First-principles data

PBEsol run on cadmium(II) selenide (Fm-3m, No. 225), uniaxially strained by +2.4% along [111] finished: average volume per atom = 22.7 Å³ per atom [measured: unstrained CdSe (P63mc): volume = 28.05 Å³/atom (diffraction)]
PBEsol run on disilver sulfide (Cmcm, No. 63), +2.4% (100) biaxial strain finished: average volume per atom = 20.0 Å³ per atom [measured: unstrained Ag2S (P21/c): volume = 18.93 Å³/atom (diffraction)]
PBEsol run on Ga2InN3 (R3, No. 146) finished: average volume per atom = 12.7 Å³ per atom
rigid-ion Morse (force field) run on CaCoO2 (P4/mmm) (remark: doubtful: it relaxed to a cell whose proportions differ from the given one's by over 8%) finished: average volume per atom = 12.2 Å³ per atom
LDA run on Sn2ZrTiO4S2 (I4mm) finished: average volume per atom = 16.3 Å³ per atom
PBEsol run on Si2GeN4 (P21/m, No. 11) finished: average volume per atom = 11.1 Å³ per atom
CHGNet 0.3.0 (machine-learned potential) run on AlB7N8 (Cm) finished: average volume per atom = 6.4 Å³ per atom
MACE-MPA-0 (machine-learned potential) run on GeAs2Te4 (I-4m2, No. 119), at 2 GPa finished: average volume per atom = 27.2 Å³ per atom